Computed values

DFT-r2SCAN run on Ni3Si6As2P7 (space group Imm2, No. 44) finished: ΔEf = -0.27 eV/atom
r2SCAN+rVV10 run on SnKCsClF3 (space group Pnma, No. 62) finished: total magnetic moment per atom = 0.00 μ_B/atom
r2SCAN+rVV10 run on Na2PtC2 (space group P-3m1) (remark: without LO-TO splitting) finished: maximum zone-center phonon frequency (no LO-TO splitting) = 1858 cm⁻¹ [observed: highest zone-centre phonon = 1845 cm⁻¹ (powder, Raman)]
PBEsol, at 300 K with vibrations run on PbTlCdY (space group Pmmm, No. 47) finished: V(300 K) from PBEsol including phonons = 25.49 Å3/atom
DFT-HSE06 run on SnK2As2O6 (space group R-3m, No. 166) finished: total (electronic + ionic) dielectric constant = 11.2
a learned potential, on a structure that the potential relaxed and DFT didn't run on SrSiB (space group P-6m2) finished: MLIP-relaxed volume (no DFT relaxation) = 17.63 Å3/atom, MLFF formation energy E_form of the MLFF-optimised structure without DFT re-optimisation = -0.288 eV/atom, ML-potential decomposition energy (negative if stable, structure relaxed by the potential and not by DFT) = 198 meV/atom
DFT-r2SCAN run on CdAu3 (space group Pm-3m, No. 221) finished: hyperbolic bandwidth = 0.00 eV, C* = 13, CIE L* = 84, a* (+ red, − green) = 9, color coordinate b* = 9, smallest principal plasma frequency ħω_p = 8.73 eV
DFT-r2SCAN run on Hg2AgAsBr2 (space group Pna21, No. 33) finished: total magnetic moment per atom = 0.00 μ_B/atom
r2SCAN+rVV10 run on CrPS4 (space group C2/m, No. 12) finished: V/N = 20.2 Å3/atom [observed: CrPS4 (C2): volume = 20.16 Å³/atom (diffraction)]
r2SCAN, averaged at 300 K run on GeTe3I2 (space group P-3m1, No. 164) finished: mean hole effective mass mh* = 0.81 m_e
Boltzmann equation in r2SCAN+rVV10 run on Ga2In3CsTe8 (space group C2/m, No. 12), temperature: 300 finished: orientation-averaged phonon thermal conductivity at 300 K from r²SCAN Boltzmann transport calculations = 0.66 W m-1 K-1
DFT-r2SCAN run on L12 YPd3 (space group Pm-3m) finished: Fermi velocity = 7.14 10⁵ m/s
G0W0@r2SCAN run on Na2MgGeS4 (space group Pc), start: r²SCAN finished: smallest direct energy gap from single-shot GW with r²SCAN orbitals and eigenvalues = 4.59 eV, Eg,dir − Eg (G0W0 on r2SCAN) = 0.00 eV
DFT-HSE06 run on Mg(HCO2)2 (space group P21/c, No. 14) finished: theoretical electronic band gap = 6.74 eV
linear response in PBEsol run on MgGa (space group Cmcm) finished: λ = 0.42
r2SCAN+rVV10 run on H3OBF4 (space group R3, No. 146) finished: V/N = 11.0 Å3/atom [observed: H3OBF4 (P-1): volume = 9.84 Å³/atom (diffraction)]